First-principles data

Crystal, Symmetry, Case, Functional, Result, experiment
tetragonal TiTaWCo9, "P4mm, No. 99", -, GGA-PBEsol, mean atomic volume 11.2 Å³ per atom, -
hexagonal Na, "P63/mmc, No. 194", -, MACE-MPA-0 (machine-learned potential), bulk elastic modulus 8 GPa, "Na (phase not stated): bulk modulus 6.8 GPa (single crystal, 195 K, from single-crystal elastic constants)"
gamma-GaSe, R3m, -1% biaxial strain in the (0001) plane, PBE+D3(BJ), computed E_g^dir 1.021 eV, unstrained GaSe (R3m): band gap 2.0 eV
rhombohedral In6GaAs7, "R3m, No. 160", "+1% (0001) biaxial strain, out-of-plane dimension fixed", LDA, total energy per atom referenced to zero strain 2.454 meV/atom; average in-plane stress (tensile positive) 1.415 GPa, -